{"compound": "GaAl3O6", "space_group": "P1", "method": "optB88-vdW", "theoretical widest gap near the Fermi level [eV]": 3.841, "theoretical gap between filled and empty levels [eV]": 3.841, "measured": "GaAl3O6 (alloy, R-3c): band gap = 7.88 eV (film, XPS energy-loss onset)"}
{"compound": "Bi₃SbTe₆", "space_group": "Cm, No. 8", "system": "two-dimensional structure, N = 2 layers", "method": "HSEsol", "electron affinity [eV]": 4.48}
{"compound": "Cu3TaSe2S2", "space_group": "Cmm2", "method": "PBE", "mean distance from Se to its 4 nearest neighbours [Å]": 2.489}
{"compound": "K₄PtNiH₄(110)", "space_group": "P4/mmm, No. 123", "system": "thickness t = 8.5 Å", "method": "PBEsol", "ionization energy [eV]": 2.42}
{"compound": "L10 PtPd", "space_group": "P4/mmm", "system": "under -0.75% of biaxial strain in the (001) plane", "method": "PBE", "remark": "doubtful", "density of states within about 0.4 eV of the Fermi level [states/eV per atom]": 1.580}
{"compound": "GeSiO₄(100)", "space_group": "P4̄2₁m, No. 113", "system": "thickness t = 6.5 Å", "method": "HSE06@PBE", "ionization energy [eV]": 9.86}
{"compound": "rutile MgF₂(001)", "system": "thickness t = 10.8 Å", "method": "PBEsol", "electron affinity [eV]": 1.84}
{"compound": "zinc-blende GaAs", "method": "r2SCAN", "shear modulus (Hill average) [GPa]": 47.10, "Young's modulus (Hill average) [GPa]": 116.6, "elastic constant C11 [GPa]": 118.6, "elastic constant C12 [GPa]": 52.09, "elastic constant C44 [GPa]": 59.47, "Poisson's ratio (Hill average)": 0.238, "measured": "shear modulus = 46.6 GPa, Young's modulus = 120 GPa (zincblende), C11 = 118.77 GPa (zincblende, single crystal, 298 K, adiabatic), C12 = 53.8 GPa (zincblende, 300 K, recommended value), C44 = 59.4 GPa (zinc blende, 300 K), Poisson's ratio = 0.29 (sphalerite)"}
{"compound": "AlSb", "space_group": "P1, No. 1", "method": "PBEsol", "lattice constant a [Å]": 3.901, "lattice constant b [Å]": 5.816, "lattice constant c [Å]": 10.44}
{"compound": "Fe3Co2Ni", "space_group": "P4/mmm", "method": "EAM (force field)", "elastic constant C44 [GPa]": 120.2, "Poisson's ratio (Hill average)": 0.341, "longitudinal speed of sound in a polycrystal [km/s]": 5.420, "transverse speed of sound in a polycrystal [km/s]": 2.660, "elastic Debye temperature [K]": 394.9}
{"compound": "rock-salt LiH", "method": "PBE+D4", "theoretical band gap [eV]": 3.14}
{"compound": "Sc₃SnC", "space_group": "Pm3̄m, No. 221", "system": "point defect v_Sn⁰, 35-atom simulation cell, with respect to the elemental phases", "method": "PBEsol", "formation energy [eV]": 4.88}